First-principles data

DFT (PBEsol) run on trigonal MgGeN2 (P3m1, trigonal), +1.5% biaxial strain parallel to (0001) finished: cell volume per atom = 12 Å³ per atom
DFT (PBE) run on rock-salt SrS (Fm-3m) finished: cell volume per atom = 28 Å³ per atom; vs measured: volume = 27.27 Å³/atom (diffraction)
r²SCAN+D3(BJ) run on tetragonal NbRuRhCu (P4mm, tetragonal) finished: ΔHf = -0.3 eV per atom
PET-OMat-S (machine-learned potential) run on Ir2CS (P63/mmc) finished: ΔHf = 0.7 eV per atom
SCAN run on rocksalt AgCl (Fm-3m, cubic) finished: cell volume per atom = 21 Å³ per atom; vs measured: volume = 21.33 Å³/atom (diffraction)
r2SCAN meta-GGA run on Ta2AsP (P-6m2) finished: cell volume per atom = 17 Å³ per atom
AM05 run on rocksalt NbC (Fm-3m, cubic), +0.8% biaxial strain parallel to (111) finished: ρ0λ within the basal plane = 7.259 10⁻¹⁶ Ω m², c-axis resistivity scaling figure of merit (ρ0λ) = 6.984 10⁻¹⁶ Ω m², strain energy Es = 2.420 meV/atom, average of the two in-plane principal stresses (tension taken as positive) = 4.530 GPa
DFT (PBEsol) run on β′-AuZn finished: electronic density of states near the Fermi level (within about 0.2 eV) = 0.238 states/eV per atom, mean carrier speed at the Fermi energy = 14.52 10⁵ m/s, direction-averaged Drude plasma frequency = 9.477 eV, ρ × λ (directional average) = 8.171 10⁻¹⁶ Ω m²
mBJ run on CuAu-ordered GaAlAs2 (P-4m2) finished: calculated band gap = 1.9 eV
PET-OMAD-S (machine-learned potential) run on cubic NaZn3 (Pm-3m, cubic) (remark: without LO-TO splitting) finished: highest phonon wavenumber at q = 0 (without LO–TO splitting) = 235 cm^-1
DFT-LDA run on zinc-blende InP (F-43m), +1.5% uniaxial strain along [001], other dimensions held finished: strain energy Es = 1.657 meV/atom, uniaxial normal stress (compression negative) = 1.507 GPa
PET-OMAD-S (machine-learned potential) run on cubic NbRu2Ti (Fm-3m, cubic) finished: modulus of rigidity (Hill average) = 71.28 GPa, polycrystalline Young's modulus (Hill) = 193.4 GPa, c11 = 305.7 GPa, c12 = 184.2 GPa, c44 = 79.30 GPa, polycrystalline Poisson's ratio ν (Hill average) = 0.356
RPBE run on AuGa2 (Fm-3m) finished: c44 = 21.17 GPa, polycrystalline Poisson's ratio ν (Hill average) = 0.379, polycrystalline longitudinal elastic wave velocity vl = 2.994 km/s, isotropic aggregate VS = 1.323 km/s, Debye temperature derived from elastic moduli = 162.1 K; vs measured: Debye temperature = 140 K (from 197Au recoil-free fraction, Mössbauer recoil-free fraction)
PET-OMAD-S (machine-learned potential) run on SrAs2O6 (P-31m) finished: modulus of rigidity (Hill average) = 57.51 GPa, polycrystalline Young's modulus (Hill) = 147.6 GPa, c11 = 265.8 GPa, c12 = 106.0 GPa, c13 = 55.56 GPa, c33 = 135.0 GPa
DFT (PBEsol) run on Mo (Im-3m), +1.5% shear strain between [110] and [001] finished: electronic density of states near the Fermi level (within about 0.2 eV) = 0.621 states/eV per atom, mean carrier speed at the Fermi energy = 8.056 10⁵ m/s, direction-averaged Drude plasma frequency = 8.868 eV, ρ × λ (directional average) = 5.825 10⁻¹⁶ Ω m², strain energy Es = 1.252 meV/atom, shearing stress (τ) = 1.739 GPa; vs measured: Mo (Im-3m): product of resistivity and mean free path = 6.2 10⁻¹⁶ Ω m² (film, 295 K, by Fuchs' model, Fuchs-Sondheimer fit of resistivity against thickness); unstrained Mo (Im-3m): plasma energy = 7.2 eV (295 K, Drude fit)
DFT (PBEsol) run on TiWC (I-4m2) finished: electronic density of states near the Fermi level (within about 0.2 eV) = 0.557 states/eV per atom, modulus of rigidity (Hill average) = 108.3 GPa, polycrystalline Young's modulus (Hill) = 281.0 GPa, c11 = 507.1 GPa, c12 = 134.3 GPa, c13 = 136.6 GPa
DFT (PBE) run on rhombohedral AlZrC2 (R-3m, rhombohedral) finished: cell volume per atom = 12 Å³ per atom
GW (G0W0 from PBE) run on BeO (F-43m) finished: calculated direct gap Eg,dir = 10.42 eV; vs measured: BeO (P63mc): band gap = 10.5 eV (300 K, average over anisotropy)
PET-OMAD-S (machine-learned potential) run on 4H-Ge, starting from the P63/mmc structure finished: Debye temperature derived from elastic moduli = 322.5 K; vs measured: Ge (diamond, Fd-3m): Debye temperature = 370 K (0 K)
DFT (PBEsol) run on fcc Li, +1.2% biaxial strain parallel to (110) finished: electronic density of states near the Fermi level (within about 0.2 eV) = 0.495 states/eV per atom, mean carrier speed at the Fermi energy = 7.989 10⁵ m/s, direction-averaged Drude plasma frequency = 6.621 eV, ρ × λ (directional average) = 9.529 10⁻¹⁶ Ω m², strain energy Es = 0.288 meV/atom, average of the two in-plane principal stresses (tension taken as positive) = 0.213 GPa; vs measured: unstrained Li (Im-3m): plasma energy = 6.4 eV (by fitting optical data)
PBEsol+D3(BJ) run on Al3P2N (Cmc21) finished: hole effective mass (harmonic mean over directions) = 0.599 mₑ
DFT (PBEsol) run on delafossite CuGaO2, +1% biaxial strain parallel to (0001) finished: wavenumber of the lowest-lying optical phonon at the Brillouin zone centre (negative if imaginary) = 131.5 cm^-1, directionally averaged lattice thermal conductivity κL at room temperature = 24.69 W/mK, phonon thermal conductivity perpendicular to the c-axis at room temperature = 18.36 W/mK, directionally averaged lattice thermal conductivity at room temperature without isotope scattering = 25.13 W/mK
rSCAN run on ε-TiH2 finished: electronic density of states near the Fermi level (within about 0.2 eV) = 0.333 states/eV per atom, mean carrier speed at the Fermi energy = 2.748 10⁵ m/s
r2SCAN meta-GGA run on CaF2-type CoSi2 finished: ρ(300 K) = 9 uOhm cm; vs measured: resistivity = 15 μΩ cm (single crystal, 298 K, high residual resistivity from defects)
LDA (VWN)+SOC run on orthorhombic Al2Ti (Immm, orthorhombic), fixed Al2Cu cell finished: electronic density of states near the Fermi level (within about 0.2 eV) = 1.173 states/eV per atom, mean carrier speed at the Fermi energy = 2.713 10⁵ m/s
DFT (PBE) run on cubic Ba4S3O (Pm-3m, cubic) (remark: doubtful: it includes the strain energy of another functional's geometry) finished: ΔHf = -2.1 eV per atom
DFT (PBE) run on Nb2AlC MAX phase (P63/mmc, hexagonal) finished: electronic density of states near the Fermi level (within about 0.2 eV) = 0.410 states/eV per atom
PET-OMAD-S (machine-learned potential) run on rhombohedral AlBNP (R3m, rhombohedral) finished: bulk modulus B0 = 166 GPa
DFT-LDA run on cubic LuPd2Sb (Fm-3m, cubic) finished: cell volume per atom = 18 Å³ per atom
DFT (PBEsol) run on cubic SrAg3 (Pm-3m, cubic) finished: bulk modulus B0 = 53 GPa
PET-OMat-S (machine-learned potential) run on trigonal SiC (P3m1, trigonal), -1.5% biaxial strain parallel to (0001) finished: cell volume per atom = 11 Å³ per atom; vs measured: unstrained SiC (R3m): volume = 10.36 Å³/atom (diffraction)
DFT (PBE) run on trigonal SrMg2Sb2 (P-3m1, trigonal) finished: cell volume per atom = 31 Å³ per atom; vs measured: volume = 29.96 Å³/atom (diffraction)